Simulation summary

formula & symmetry & theory & remark & cell volume per atom [Å³ per atom] & lab value \\
\hline
germanium-IV & - & DFT (LDA) & - & 20.9 & Ge (Fd-3m): volume = 22.64 Å³/atom (298 K, diffraction) \\
Nb3 S8 Ta1 & No. 65 & DFT-PBEsol & - & 19.8 & - \\
Pd3 Pt2 Ru1 Si3 & No. 38 & MACE-MPA-0 (machine-learned potential) & - & 14.4 & - \\
zinc-blende gallium(III) phosphide & - & PBEsol+D3 & - & 20.3 & volume = 20.24 Å³/atom (diffraction) \\
Al2 Ga2 Hf3 Sc1 & No. 12 & DFT-PBE & - & 18.8 & - \\
YNbO4 & P21 & DFT (r2SCAN) & - & 12.0 & YNbO4 (C2/c): volume = 12.22 Å³/atom (diffraction) \\
Li2GaPTe & P4/mmm & DFT-PBEsol & - & 19.6 & - \\
Nb1 O8 Ta1 Ti1 V1 & No. 8 & DFT-PBEsol & - & 12.7 & - \\
Ga1 In1 N3 Sc1 & No. 11 & PET-OMAD-S (machine-learned potential) & - & 11.1 & - \\
Ge1 Si1 Ta1 Ti1 & No. 59 & MACE-MPA-0 (machine-learned potential) & - & 15.9 & - \\
cubic stannic oxide & No. 205 & DFT-PBE & - & 11.5 & SnO2 (P42/mnm): volume = 11.91 Å³/atom (diffraction) \\
Be1 Cd2 Te3 & No. 44 & DFT (r2SCAN) & - & 30.5 & - \\
trigonal tellurium & - & MACE-MPA-0+D3(BJ) (machine-learned potential) & doubtful: it relaxed to a cell whose proportions differ from the given one's by over 8% & 30.8 & volume = 33.94 Å³/atom (diffraction) \\
Ge1 N4 Si2 & No. 6 & GFN1-xTB (tight binding) & - & 11.8 & - \\
Ti2PtNiGe2 & R3m & MACE-MPA-0 (machine-learned potential) & - & 16.7 & - \\
sodium perrhenate (NaReO4) & No. 88 & SevenNet-0 (machine-learned potential) & - & 15.0 & - \\